PBEsol run on Rb3Ca2Cl7 in I4/mmm, +2% biaxial strain in the (110) plane finished: cell parameter a = 5.319 angstrom, unit-cell edge length c = 27.32 angstrom, theoretical density = 2.513 g/cm3, average nearest-neighbor distance = 2.855 angstrom, d_min(Rb–first shell) = 3.258 angstrom, largest Rb–ligand distance in the first coordination shell = 3.852 angstrom
PBEsol run on ordered Cd₀.₅Zn₀.₅SnO₃ in R3, +1% biaxial strain in the (0001) plane finished: electron effective mass = 0.15 mₑ
PBE run on TiLaGe₃ in P6₃/mmc finished: ΔEf = -0.72 eV/atom
PBEsol run on zeta′-SnAu₅ in R32, on the lattice of Au5Ga finished: DOS near EF (about ±0.2 eV) = 0.252 states/eV per atom
PBEsol run on AgCrS2 in R3m, -0.75% uniaxial strain along [1-100] finished: maximum local spin moment = 2.826 μB, strain-induced change in total energy = 0.316 meV/atom, tension-positive uniaxial stress = -0.691 GPa [lab value: unstrained AgCrS2 (R3m): ordered moment = 2.66 μB (for Cr, 1.5 K, neutron powder diffraction)]
PBEsol+SOC run on InB₄Ge in Pmmm finished: DOS near EF (about ±0.2 eV) = 0.295 states/eV per atom
GLLB-SC run on Ca₂Mg₄SbBi₃ in Cm finished: calculated minimum vertical band gap = 1.665 eV
WC run on Zr2WVO8 in Cmmm finished: ΔEf = -2.92 eV/atom
rSCAN run on NiCo in P6₃/mmc (remark: doubtful: it includes the strain energy of another functional's geometry) finished: ΔEf = 0.00 eV/atom
PBE run on InGa₂B₃N₆ in P3m1 finished: theoretical density = 5.452 g/cm3, average nearest-neighbor distance = 1.706 angstrom, cell parameter a = 2.956 angstrom, unit-cell edge length c = 14.92 angstrom, avg. NN distance at the In site (4 neighbors) = 2.065 angstrom
PBEsol run on titanium monosilicide in Cmmm, +1% uniaxial strain along [100] finished: mean atomic volume = 14.1 Å3/atom
MACE-MPA-0 (machine-learned potential) run on Ni₇Fe₃Mn₂ in Fmmm, +1% biaxial strain in the (001) plane finished: mean atomic volume = 11.6 Å3/atom
PBE run on hexagonal barium titanate finished: cell parameter a = 5.763 angstrom, unit-cell edge length c = 14.05 angstrom, theoretical density = 5.750 g/cm3, average nearest-neighbor distance = 2.154 angstrom, d_min(O–first shell) = 1.967 angstrom, largest O–ligand distance in the first coordination shell = 2.010 angstrom [lab value: a = 5.725, c = 13.967 Å (hexagonal), density = 5.8 g/cm³ (hexagonal)]
vdW-DF run on ordered Sb₂Se₀.₅S₀.₅ in P3̄m1 (remark: doubtful) finished: DOS near EF (about ±0.4 eV) = 0.482 states/eV per atom
PBEsol run on WVTaC₂ in R3m, on the lattice of HfVWC2 finished: ρλ figure of merit for c-axis transport = 6.747 10⁻¹⁶ Ω m²
PBE+U run on MnK₃F₆ in P1̄ finished: cell parameter a = 6.015 angstrom, unit cell dimension b = 6.255 angstrom, unit-cell edge length c = 6.307 angstrom
PBE run on ordered AlSb₀.₅As₀.₅ in P4̄m2 finished: mean atomic volume = 26.7 Å3/atom
HSE06 run on cubic SRO finished: maximum local spin moment = 1.128 μB [lab value: SrRuO3 (perovskite, Pnma): ordered moment = 1.4 μB (for Ru, neutron diffraction)]
PBE run on Ru₃PtSiGe₃ in Pm finished: ΔEf = -0.37 eV/atom
PBEsol run on IrPdNi2Si4 in Pm, +1% biaxial strain in the (010) plane finished: largest Ni–ligand distance in the first coordination shell = 2.834 angstrom, out-of-plane strain normal to (010) = -1.528 %
GFN1-xTB (tight binding) run on zinc-blende Si₀.₅Ge₀.₅, +0.5% biaxial strain in the (001) plane finished: mean atomic volume = 23.3 Å3/atom
SCAN run on Co2Ge in Pnma, +2% biaxial strain in the (010) plane finished: DOS near EF (about ±0.4 eV) = 0.678 states/eV per atom, spin polarization ratio near the Fermi energy = -39.59 %, maximum local spin moment = 1.158 μB
PBEsol run on TaCo₃Li₂O₈ in R3̄m, +1% uniaxial strain along [0001] finished: strain averaged over the two transverse directions = -0.245 %
PBE run on VLi₈O₆ in R3̄, -2% biaxial strain in the (0001) plane (remark: doubtful) finished: DOS near EF (about ±0.4 eV) = 0.234 states/eV per atom, spin polarization ratio near the Fermi energy = 99.25 %